Computed values

CTGS (P321) | optB86b-vdW | G_iso 38.2 GPa | E (polycrystalline average) 103 GPa | polycrystalline Poisson's ratio ν 0.342 | elastic stiffness c11 153 GPa | elastic stiffness c12 75.4 GPa | elastic stiffness c13 77.9 GPa [experiment: C11 = 156.4 GPa (296 K, at constant electric field), C12 = 83.15 GPa (4.2 K, ultrasonic pulse-echo), C13 = 70.6 GPa (4.2 K, ultrasonic pulse-echo)]
calcium hexaboride (Pm3̄m) | PBE+D3 | volume 10.0 Å^3/atom [experiment: volume = 10.17 Å³/atom (diffraction)]
cubic boron arsenide (F4̄3m) | PBEsol | G_iso 129 GPa | E (polycrystalline average) 296 GPa | polycrystalline Poisson's ratio ν 0.149 | elastic stiffness c11 278 GPa | elastic stiffness c12 71.9 GPa | elastic stiffness c13 71.9 GPa [experiment: shear modulus = 128 GPa (zincblende, single crystal, averaged), Young's modulus = 388 GPa (cubic, single crystal), Poisson's ratio = 0.22 (cubic), C11 = 285 GPa (cubic, single crystal, 298 K), C12 = 79.5 GPa (zinc blende, single crystal, from C11 and literature bulk modulus)]
beta-LiAl (Fd-3m) | PBE | ΔH_f -0.18 eV atom⁻¹ [experiment: formation enthalpy = -48.6 kJ/mol (experimental value quoted from Barin's thermochemical tables)]
Bi7O5F11 (C2) | PBEsol | volume 14.8 Å^3/atom [experiment: volume = 14.85 Å³/atom (293 K, diffraction)]
orthorhombic zinc germanium nitride (Pna2₁) | r2SCAN+D3 | theoretical E_gap 2.36 eV [experiment: band gap = 3.2 eV]
zincblende magnesium sulfide, geometry optimized with r2SCAN | G₀W₀@HSE06 | theoretical E_gap 5.71 eV
calcite calcium carbonate | LDA | theoretical direct band gap 5.13 eV
SrCd₂Sb₂ (P3̄m1), at the r2SCAN+rVV10 geometry | G₀W₀@r2SCAN, plus r2SCAN's shift by spin-orbit coupling | theoretical E_gap 0.47 eV
Mn₅Si₃O₁₂ (Ia3̄d) | r2SCAN0 | G_iso 64.4 GPa | E (polycrystalline average) 171 GPa | polycrystalline Poisson's ratio ν 0.327
spessartine (Mn₃Al₂Si₃O₁₂) | r2SCAN+D3 (remark: D3 may have made this false) | elastic stiffness c33 316 GPa | elastic stiffness c44 93.6 GPa | elastic stiffness c66 93.6 GPa [experiment: C44 = 95.2 GPa (spessartite, garnet, single crystal, 298 K, 95 mol% spessartite)]
Heusler Co₂FeSi | HSE06+D3 | magnetic moment per atom 1.50 μB per atom [experiment: saturation moment per atom = 1.49 μB (bulk)]
Ti₂InC MAX phase | rev-vdW-DF2 | G_iso 101 GPa | E (polycrystalline average) 242 GPa | polycrystalline Poisson's ratio ν 0.199 | elastic stiffness c11 292 GPa | elastic stiffness c12 69.6 GPa | elastic stiffness c13 58.2 GPa
CsLaP4O12 (P21) | r2SCAN0 | theoretical E_gap 8.32 eV
Pb₂VO₂(SeO₃)₂Cl (P2₁) | PBEsol | cell length a 8.339 Å | unit-cell edge length b 5.280 Å | unit cell dimension c 10.651 Å | ∠(a, c) 111.69 degrees [experiment: a = 8.333, b = 5.317, c = 10.71 Å (single crystal, 293 K, single-crystal X-ray diffraction, on the paper's own axes)]
Cu3N (Pm-3m) | r2SCAN+D3 | volume 13.4 Å^3/atom [experiment: volume = 13.87 Å³/atom (diffraction)]
Ba₃GeS₅ (Pnma) | PBE0 | cell length a 12.097 Å | unit-cell edge length b 9.568 Å | unit cell dimension c 8.683 Å [experiment: a = 12.053, b = 9.55, c = 8.598 Å (296 K, diffraction, on the paper's own axes)]
alpha-cobalt orthosilicate | rev-vdW-DF2 | volume 10.3 Å^3/atom [experiment: volume = 10.56 Å³/atom (300 K, diffraction)]
ZnB₁₂O₁₄(OH)₁₀ (P2₁/c) | r2SCAN | volume 8.9 Å^3/atom [experiment: volume = 8.94 Å³/atom (296 K, diffraction)]
rock-salt BaTe (Fm-3m) | LAK | ΔH_f -2.00 eV atom⁻¹ [experiment: formation enthalpy = -266 kJ/mol (NaCl type (B1), 298 K)]
t-zirconium dioxide | B3LYP | theoretical E_gap 6.00 eV [experiment: band gap = 5.8 eV (tetragonal)]
AuTeI (P2₁/c) | vdW-DF2 | theoretical E_gap 0.67 eV [experiment: optical gap = 0.9 eV (approximate value, spectral reflectance)]
rutile nickel(II) fluoride | optB86b-vdW | G_iso 35.9 GPa | E (polycrystalline average) 97.7 GPa | polycrystalline Poisson's ratio ν 0.362 | elastic stiffness c11 133 GPa | elastic stiffness c12 116 GPa | elastic stiffness c13 91.7 GPa [experiment: shear modulus = 45.9 GPa (rutile, 300 K, Hill average from single-crystal elastic constants, ultrasonic pulse), Poisson's ratio = 0.331 (rutile, 300 K, Hill average from single-crystal elastic constants, ultrasonic pulse), C11 = 145 GPa (300 K, ultrasonic pulse superposition), C12 = 110.4 GPa (300 K, ultrasonic pulse superposition), C13 = 90.9 GPa (300 K, ultrasonic pulse superposition)]
CsCl-type IrAl | PBE | cell length a 3.015 Å [experiment: a = 2.988 Å (polycrystal, X-ray diffraction)]